Computed values

Cu<sub>2</sub>CdSnTeS<sub>3</sub> [I-42m], configurationally random alloy
functional: hybrid DFT (HSE06)
theoretical VBM–CBM gap: 0.89 eV

Ge<sub>0.364</sub>Cd<sub>0.636</sub>Se [P6<sub>3</sub>mc], configurationally random alloy
functional: hybrid DFT (HSE06)
remark: The cell didn't keep the structure that is given, since its atoms moved up to 2.4 Å from their sites, so its values are those of a distorted form
theoretical VBM–CBM gap: 1.50 eV

Fe<sub>0.375</sub>Cd<sub>0.625</sub>Se [P6<sub>3</sub>mc], configurationally random alloy
functional: hybrid DFT (HSE06)
theoretical VBM–CBM gap: 2.05 eV

MgGe<sub>0.75</sub>Ti<sub>0.25</sub>O<sub>3</sub> [R-3], configurationally random alloy
functional: hybrid DFT (HSE06)
theoretical VBM–CBM gap: 5.42 eV

NiWO<sub>4</sub> [P2/c]
functional: r2SCAN+U
theoretical VBM–CBM gap: 3.15 eV
observed: band gap = 2.97 eV (wolframite)

W<sub>0.057</sub>Mo<sub>0.943</sub>Se<sub>2</sub> [R3m], configurationally random alloy
functional: hybrid DFT (HSE06)
theoretical VBM–CBM gap: 1.42 eV

PdF2 [P21/c]
functional: r2SCAN+rVV10
theoretical VBM–CBM gap: 0.82 eV

Pd<sub>0.25</sub>Ge<sub>0.75</sub>S [Pnma], configurationally random alloy
functional: hybrid DFT (HSE06)
remark: The cell didn't keep the structure that is given, since its atoms moved up to 1.0 Å from their sites, so its values are those of a distorted form
theoretical VBM–CBM gap: 0.37 eV

Hf0.619Mo0.381S2 [P-3m1], random alloy
functional: hybrid DFT (HSE06)
theoretical VBM–CBM gap: 0.29 eV

Sc5O2 [C2/c]
functional: DFT (r2SCAN)
theoretical VBM–CBM gap: 0.00 eV

FeB-type YCu [Pnma]
functional: DFT (r2SCAN)
theoretical VBM–CBM gap: 0.00 eV
observed: YCu (B2 (CsCl type), Pm-3m): band gap = 0 eV (a metal, no gap)

Mg<sub>2</sub>Ge<sub>0.943</sub>C<sub>0.057</sub> [Fm-3m], configurationally random alloy
functional: hybrid DFT (HSE06)
theoretical VBM–CBM gap: 0.52 eV

Cu<sub>3</sub>Sb<sub>0.5</sub>As<sub>0.5</sub>S<sub>4</sub> [I-42m], configurationally random alloy
functional: hybrid DFT (HSE06)
theoretical VBM–CBM gap: 0.59 eV

Zn<sub>0.767</sub>Mg<sub>0.233</sub>SiAs<sub>2</sub> [I-42d], configurationally random alloy
functional: hybrid DFT (HSE06)
theoretical VBM–CBM gap: 1.79 eV

Ti<sub>0.5</sub>V<sub>0.5</sub>O<sub>2</sub> [Pnma], configurationally random alloy
functional: hybrid DFT (HSE06)
theoretical VBM–CBM gap: 2.44 eV

Sc<sub>3</sub>Te<sub>4</sub> [C2/m]
functional: r2SCAN+rVV10
theoretical VBM–CBM gap: 0.00 eV

Sr1.5Ca1.5SiO [Pnma], random alloy
functional: hybrid DFT (HSE06)
theoretical VBM–CBM gap: 0.61 eV

Nb<sub>1.25</sub>V<sub>0.75</sub>O<sub>5</sub> [C2/c], configurationally random alloy
functional: hybrid DFT (HSE06)
theoretical VBM–CBM gap: 3.19 eV

schafarzikite-type MgSb<sub>2</sub>O<sub>4</sub>
functional: DFT (r2SCAN)
theoretical VBM–CBM gap: 2.82 eV

Cu<sub>2</sub>ZnGe<sub>0.875</sub>Sn<sub>0.125</sub>S<sub>4</sub> [I-42m], configurationally random alloy
functional: hybrid DFT (HSE06)
theoretical VBM–CBM gap: 1.57 eV

ZnSe<sub>0.889</sub>Te<sub>0.111</sub> [F-43m], configurationally random alloy
functional: hybrid DFT (HSE06)
theoretical VBM–CBM gap: 2.34 eV

Zn0.75Mg0.25O [P63mc], random alloy
functional: hybrid DFT (HSE06)
theoretical VBM–CBM gap: 3.10 eV
observed: Zn0.75Mg0.25O (alloy, P63mc): band gap = 3.83 eV (film, optical absorption)

TaSiAs [P4/nmm]
functional: DFT (r2SCAN)
theoretical VBM–CBM gap: 0.00 eV

Cu<sub>2</sub>Hg<sub>0.5</sub>Fe<sub>0.5</sub>SiS<sub>4</sub> [Pmn2<sub>1</sub>], configurationally random alloy
functional: hybrid DFT (HSE06)
theoretical VBM–CBM gap: 2.13 eV

SnO1.958Te0.042 [P42/mnm], random alloy
functional: hybrid DFT (HSE06)
theoretical VBM–CBM gap: 1.14 eV

TbErAg<sub>2</sub>Se<sub>4</sub> [Cmm2]
functional: DFT (r2SCAN)
remark: 4f levels left out
theoretical VBM–CBM gap: 1.36 eV

Al1.75Y0.25O3 [R-3c], random alloy
functional: hybrid DFT (HSE06)
theoretical VBM–CBM gap: 6.84 eV

Lu0.75Gd1.25O3 [Ia-3], random alloy
functional: hybrid DFT (HSE06)
theoretical VBM–CBM gap: 5.16 eV

Ba<sub>5</sub>Cr<sub>5</sub>O<sub>14</sub> [P-3m1]
functional: DFT (r2SCAN)
theoretical VBM–CBM gap: 0.00 eV

SrTa<sub>4</sub>O<sub>11</sub> [P6<sub>3</sub>22]
functional: DFT (r2SCAN)
theoretical VBM–CBM gap: 4.05 eV

In0.104Ga0.896Se [R3m], random alloy
functional: hybrid DFT (HSE06)
theoretical VBM–CBM gap: 1.75 eV

Ag<sub>2</sub>Se [P4/nmm]
functional: r2SCAN+rVV10
theoretical VBM–CBM gap: 0.46 eV
observed: Ag2Se (P212121): band gap = 0.2 eV (polycrystal)